DFT results

ordered Ta₀.₅Nb₀.₅Al₃ (P4/mmm, no. 123), using the TaNbW₆ cell parameters | r2SCAN (remark: without LO-TO splitting) | highest-frequency Γ mode without LO–TO splitting 290 cm⁻¹
NbCo₃Al₂ (P4/mmm, no. 123), pressurized to 20 GPa | SevenNet-0 (machine-learned potential) (remark: without LO-TO splitting) | highest-frequency Γ mode without LO–TO splitting 415 cm⁻¹
ordered Ga₀.₂₅Al₀.₇₅As₀.₇₅Sb₀.₂₅ (Cm, no. 8), -1% biaxial strain parallel to (100) | r2SCAN (remark: without LO-TO splitting) | highest-frequency Γ mode without LO–TO splitting 365 cm⁻¹
Y₂AuCu (P4/mmm, no. 123) | PBEsol (remark: without LO-TO splitting) | highest-frequency Γ mode without LO–TO splitting 161 cm⁻¹
Na2SrSnBr6 (R3) | r2SCAN (remark: without LO-TO splitting) | highest-frequency Γ mode without LO–TO splitting 160 cm⁻¹
MgAuIn (F-43m, no. 216) | HISS (remark: without LO-TO splitting) | highest-frequency Γ mode without LO–TO splitting 206 cm⁻¹
K₂InF₅ (P4/mmm, no. 123) | PBEsol (remark: without LO-TO splitting) | highest-frequency Γ mode without LO–TO splitting 557 cm⁻¹
Ce₂NBi (P4/nmm, no. 129) | PBEsol (remark: without LO-TO splitting) | highest-frequency Γ mode without LO–TO splitting 406 cm⁻¹
LaRuAsO (P4/nmm, no. 129) | PBEsol (remark: without LO-TO splitting) | highest-frequency Γ mode without LO–TO splitting 419 cm⁻¹
ReMoS₃Te (P3m1, no. 156), pressurized to 1.5 GPa | rVV10 (remark: without LO-TO splitting) | highest-frequency Γ mode without LO–TO splitting 433 cm⁻¹
calcium indium oxide (Fd-3m, no. 227), -1.2% biaxial strain parallel to (001) | PBEsol (remark: without LO-TO splitting) | highest-frequency Γ mode without LO–TO splitting 585 cm⁻¹
MgY4Zn2Al (R-3m) | PET-OMAD-S (machine-learned potential) (remark: without LO-TO splitting) | highest-frequency Γ mode without LO–TO splitting 257 cm⁻¹
Mo₂CuRh (P4/mmm, no. 123) | PET-MAD-S 1.6 (machine-learned potential) (remark: without LO-TO splitting) | highest-frequency Γ mode without LO–TO splitting 224 cm⁻¹
BeZn3Te4 (P-43m) | PBEsol (remark: without LO-TO splitting) | highest-frequency Γ mode without LO–TO splitting 429 cm⁻¹
ordered Sc₀.₇₅Ga₀.₂₅N (Cmmm, no. 65), -1% biaxial strain parallel to (010) | r2SCAN (remark: without LO-TO splitting) | highest-frequency Γ mode without LO–TO splitting 693 cm⁻¹
PbZn₃S₄ (P-43m, no. 215) | r2SCAN (remark: without LO-TO splitting) | highest-frequency Γ mode without LO–TO splitting 308 cm⁻¹
Ti₃MoIr₂ (Cmmm, no. 65), +1% biaxial strain parallel to (001), zero out-of-plane strain | r2SCAN (remark: without LO-TO splitting) | highest-frequency Γ mode without LO–TO splitting 285 cm⁻¹
Zr2TiN (Immm) | PET-MAD-S 1.6 (machine-learned potential) (remark: without LO-TO splitting) | highest-frequency Γ mode without LO–TO splitting 638 cm⁻¹
Ta₄NiCo (I422, no. 97), ε_[001] = +1%, uniaxial | HSE06 (remark: without LO-TO splitting) | highest-frequency Γ mode without LO–TO splitting 329 cm⁻¹
HfTiCN (R3m, no. 160), pressurized to 7.5 GPa | r2SCAN (remark: without LO-TO splitting) | highest-frequency Γ mode without LO–TO splitting 708 cm⁻¹
chalcopyrite silver gallium disulfide (I-42d, no. 122), +1.5% [001] uniaxial strain, lateral dimensions fixed | WC (remark: without LO-TO splitting) | highest-frequency Γ mode without LO–TO splitting 345 cm⁻¹ [experimental value: unstrained AgGaS2 (I-42d): highest zone-centre phonon = 368.3 cm⁻¹ (E(TO) mode)]
HfRuNiSi₂ (I-4m2, no. 119) | HSE06 (remark: without LO-TO splitting) | highest-frequency Γ mode without LO–TO splitting 543 cm⁻¹
ordered WSi₀.₅Ge₀.₅ (Pmmm, no. 47) | HSE06 (remark: without LO-TO splitting) | highest-frequency Γ mode without LO–TO splitting 337 cm⁻¹
Hf₄PdZn (Cmmm, no. 65) | PBEsol (remark: without LO-TO splitting) | highest-frequency Γ mode without LO–TO splitting 173 cm⁻¹
Zr2SSe3 (P-1) | r2SCAN+rVV10 (remark: without LO-TO splitting) | highest-frequency Γ mode without LO–TO splitting 305 cm⁻¹
Ga3AlN3As (P3m1), +2.4% shear strain between [1-100] and [11-20] | r2SCAN (remark: without LO-TO splitting) | highest-frequency Γ mode without LO–TO splitting 648 cm⁻¹
Y₃Pt₂Ga (P4/mmm, no. 123) | r2SCAN (remark: without LO-TO splitting) | highest-frequency Γ mode without LO–TO splitting 193 cm⁻¹
RbLiHgF₆ (P312, no. 149) | r2SCAN (remark: without LO-TO splitting) | highest-frequency Γ mode without LO–TO splitting 463 cm⁻¹
ZnHg3S4 (Amm2) | PBEsol (remark: without LO-TO splitting) | highest-frequency Γ mode without LO–TO splitting 301 cm⁻¹
HfNb2WO10 (P4mm) | r2SCAN (remark: without LO-TO splitting) | highest-frequency Γ mode without LO–TO splitting 1008 cm⁻¹
ordered Hf₀.₅Ti₁.₅GeC₃ (P3m1, no. 156) | PET-MAD-S 1.6+D3(BJ) (machine-learned potential) (remark: without LO-TO splitting) | highest-frequency Γ mode without LO–TO splitting 745 cm⁻¹
ZnAlNO (Pmc2₁, no. 26) | PBEsol (remark: without LO-TO splitting) | highest-frequency Γ mode without LO–TO splitting 770 cm⁻¹